{"formula": "rhombohedral Zr₅CN₄", "sg": "No. 166", "xc": "MACE-MPA-0 (machine-learned potential)", "C44 [GPa]": 166.0}
{"formula": "MoRuN2", "sg": "P63/mmc", "case": "neutral Ru vacancy, 32-atom cell, from the pure elements", "xc": "r2SCAN meta-GGA", "formation energy E_f [eV]": -2.83}
{"formula": "rhombohedral Ge₅SSe₂Te₂ (11-20)", "sg": "No. 160", "case": "slab thickness = 8.0 Å", "xc": "DFT (PBEsol)", "electron affinity (EA) [eV]": 4.13}
{"formula": "Al4AsP3", "sg": "P-43m", "xc": "GFN1-xTB (tight binding)", "polycrystalline longitudinal sound velocity [km/s]": 6.628, "vt (polycrystal) [km/s]": 3.659, "elastic-constant Debye temperature TD [K]": 437.0}
{"formula": "Cu2Sb-type MnAlGe", "sg": "No. 129", "xc": "optB86b-vdW", "density of electronic states g(E) within roughly 0.2 eV on either side of the Fermi level [states/eV per atom]": 0.544, "spin polarization near the Fermi level [%]": -48.33, "highest spin moment of any atom [μB]": 1.764, "experimental value": "ordered moment 1.4 μB (powder, for Mn, neutron diffraction)"}
{"formula": "rhombohedral ordered GaTe₀.₅Se₀.₅ (11-20)", "sg": "No. 166", "case": "slab thickness = 5.9 Å", "xc": "DFT (PBEsol)", "surface energy per unit area [J/m²]": 0.51}
{"formula": "trigonal GeSSe", "sg": "No. 156", "case": "2D sheet, 1-layer slab", "xc": "HSEsol", "remark": "doubtful", "electron affinity (EA) [eV]": 5.42}
{"formula": "rhombohedral ordered Si₁.₅Ge₁.₅N₄", "sg": "No. 166", "xc": "r2SCAN meta-GGA", "remark": "doubtful: it includes the strain energy of another functional's geometry", "formation energy per atom [eV/atom]": -0.49}
{"formula": "rhombohedral ordered Ge₀.₅Si₀.₅C", "sg": "No. 160", "case": "neutral interstitial C, pure-element reservoirs, 28-atom supercell", "xc": "r2SCAN meta-GGA", "remark": "doubtful: it includes the strain energy of another functional's geometry", "formation energy E_f [eV]": 5.78}
{"formula": "Ge2Bi2S5", "sg": "Cm", "xc": "r2SCAN meta-GGA", "mean interatomic distance between bismuth and its 6 nearest neighbouring atoms [Å]": 2.835}
{"formula": "orthorhombic Ta₂O₅", "sg": "No. 65", "case": "neutral interstitial Ta, 28-site supercell, μ_Ta at the Ta-rich limit", "xc": "DFT-LDA", "remark": "doubtful: it includes the strain energy of another functional's geometry", "formation energy E_f [eV]": 2.47}
{"formula": "orthorhombic Ga₃AsSb₂", "sg": "No. 36", "xc": "DFT (PBEsol)", "volume per atom [Å³/atom]": 26.5}
{"formula": "monoclinic HfTiS₂Se₂", "sg": "No. 6", "case": "2D sheet, 2 ML", "xc": "DFT-LDA", "remark": "doubtful", "density of electronic states g(E) within roughly 0.2 eV on either side of the Fermi level [states/eV per atom]": 0.138}
{"formula": "monoclinic ordered Cd₀.₅Zn₀.₅Cl₂", "sg": "No. 10", "case": "2D sheet, 1-layer slab", "xc": "DFT (PBE)", "remark": "doubtful: it includes the strain energy of another functional's geometry", "formation energy per atom [eV/atom]": -1.09}
{"formula": "1T-TiSSe", "xc": "rev-vdW-DF2", "cell parameter a [Å]": 3.449, "lattice parameter c [Å]": 5.874, "density [g cm⁻³]": 4.360, "⟨dNN⟩ [Å]": 2.461, "average interlayer spacing [Å]": 5.874}
{"formula": "monoclinic Li₂TaNbO₆", "sg": "No. 5", "xc": "DFT (PBEsol)", "remark": "doubtful: it includes the strain energy of another functional's geometry", "ΔE_mix vs. C2/m LiNbO₃ and C2/m LiTaO₃ [meV/atom]": 0.657}